[EAM (force field)] intermetallic Pt5Ni (space group P4/mmm) (remark: without LO-TO splitting): highest optical phonon frequency at Γ = 228 cm⁻¹
[GGA-PBEsol] intermetallic Hf2V3Pt (space group R-3m), -1.5% uniaxial strain parallel to [0001] (remark: without LO-TO splitting): highest optical phonon frequency at Γ = 343 cm⁻¹
[r²SCAN] intermetallic Co5Li (space group P4/mmm) (remark: without LO-TO splitting): highest optical phonon frequency at Γ = 397 cm⁻¹
[HSE] chalcopyrite AgGaTe2, uniaxial [110] strain of -2.25%, laterally clamped (remark: without LO-TO splitting): highest optical phonon frequency at Γ = 210 cm⁻¹
[PET-MAD-S 1.6 (machine-learned potential)] cristobalite-type PNO (space group I212121), (010) in-plane biaxial strain of -1% (remark: without LO-TO splitting): highest optical phonon frequency at Γ = 1244 cm⁻¹
[HSE06+D3] Hf2S3Se (space group Pm), (100) in-plane biaxial strain of -1.5% (remark: without LO-TO splitting): highest optical phonon frequency at Γ = 335 cm⁻¹
[WC] intermetallic Ba3La (space group Fm-3m) (remark: without LO-TO splitting): highest optical phonon frequency at Γ = 79 cm⁻¹
[HSE] SnSe2O6 (space group P21/c), (100) in-plane biaxial strain of +2.4% (remark: without LO-TO splitting): highest optical phonon frequency at Γ = 916 cm⁻¹
[r²SCAN] zinc mercury sulfide (ZnHgS2) (space group Pmn21) (remark: without LO-TO splitting): highest optical phonon frequency at Γ = 326 cm⁻¹
[LC-ωPBE+SOC] chalcopyrite MgGeP2 (remark: without LO-TO splitting): highest optical phonon frequency at Γ = 433 cm⁻¹
[BEEF-vdW] Hg2Br3I (space group Cm), at 1 GPa (remark: without LO-TO splitting): highest optical phonon frequency at Γ = 223 cm⁻¹
[GGA-PBEsol] lithium thallium bismuth oxide (Li2TlBiO4) (space group I-42m) (remark: without LO-TO splitting): highest optical phonon frequency at Γ = 467 cm⁻¹
[r²SCAN] gallium aluminum nitride (Ga7AlN8) (space group R3m) (remark: without LO-TO splitting): highest optical phonon frequency at Γ = 807 cm⁻¹
[GGA-PBEsol] Rb4Au4Se2TeS (space group Imm2) (remark: without LO-TO splitting): highest optical phonon frequency at Γ = 330 cm⁻¹
[GGA-PBEsol] SiGe (space group P21), uniaxial [100] strain of -3%, laterally clamped (remark: without LO-TO splitting): highest optical phonon frequency at Γ = 490 cm⁻¹ [experimental value: Si0.5Ge0.5 (diamond-type random alloy, Fd-3m): highest zone-centre phonon = 490 cm⁻¹ (film, 300 K, Raman scattering)]
[r²SCAN] GeO2 (space group Pna21), -0.5% uniaxial strain parallel to [100] (remark: without LO-TO splitting): highest optical phonon frequency at Γ = 952 cm⁻¹ [experimental value: unstrained GeO2 (rutile-type, P42/mnm): highest zone-centre phonon = 873 cm⁻¹ (300 K, micro-Raman spectroscopy)]
[SOGGA] tin silver germanide (SnAgGe) (space group F-43m) (remark: without LO-TO splitting): highest optical phonon frequency at Γ = 142 cm⁻¹
[DFT-LDA] silver tin antimonide (Ag4SnSb) (space group P4/mmm) (remark: without LO-TO splitting): highest optical phonon frequency at Γ = 161 cm⁻¹
[GGA-PBEsol] barium strontium calcium oxide (Ba2SrCaO4) (space group P2/m) (remark: without LO-TO splitting): highest optical phonon frequency at Γ = 429 cm⁻¹
[GFN1-xTB (tight binding)] Be3MgSeTe3 (space group R3m), -2.4% uniaxial strain along [0001] (remark: without LO-TO splitting): highest optical phonon frequency at Γ = 671 cm⁻¹
[GGA-PBEsol] Pb4HgSSe4 (space group R3m) (remark: without LO-TO splitting): highest optical phonon frequency at Γ = 217 cm⁻¹
[GGA-PBEsol] Na3Ag2AuF6 (space group C2/m), +1.6% biaxial strain in the (001) plane (remark: without LO-TO splitting): highest optical phonon frequency at Γ = 519 cm⁻¹
[GGA-PBEsol] B3PAsSb (space group P3m1), at 8 GPa (remark: without LO-TO splitting): highest optical phonon frequency at Γ = 829 cm⁻¹
[GGA-PBEsol] In3Ga3AlAs7 (space group R3m) (remark: without LO-TO splitting): highest optical phonon frequency at Γ = 359 cm⁻¹
[SevenNet-l3i5 (machine-learned potential)] intermetallic Au5Pd (space group R32) (remark: without LO-TO splitting): highest optical phonon frequency at Γ = 122 cm⁻¹
[PET-OMat-S (machine-learned potential)] In2GaAsP2 (space group Cm) (remark: without LO-TO splitting): highest optical phonon frequency at Γ = 329 cm⁻¹
[r²SCAN] CoPtF6 (space group R-3), +0.8% biaxial strain in the (10-10) plane (remark: without LO-TO splitting): highest optical phonon frequency at Γ = 556 cm⁻¹
[GGA-PBEsol] CaMg2NP (space group P4/mmm) (remark: without LO-TO splitting): highest optical phonon frequency at Γ = 554 cm⁻¹
[PET-MAD-S 1.6 (machine-learned potential)] calcium rhodium gallium silicide (CaRh2GaSi) (space group I4mm), at 5 GPa (remark: without LO-TO splitting): highest optical phonon frequency at Γ = 392 cm⁻¹
[GGA-PBEsol] cadmium oxide (CdO) (space group R3m) (remark: without LO-TO splitting): highest optical phonon frequency at Γ = 452 cm⁻¹ [experimental value: CdO (rocksalt, Fm-3m): highest zone-centre phonon = 262 cm⁻¹ (infrared measurements)]
[GGA-PBEsol] Y2AsN (space group P4/mmm), at 5 GPa (remark: without LO-TO splitting): highest optical phonon frequency at Γ = 314 cm⁻¹
[GGA-PBEsol] tantalum tungsten vanadium phosphide (Ta2WVP4) (space group P-6m2) (remark: without LO-TO splitting): highest optical phonon frequency at Γ = 437 cm⁻¹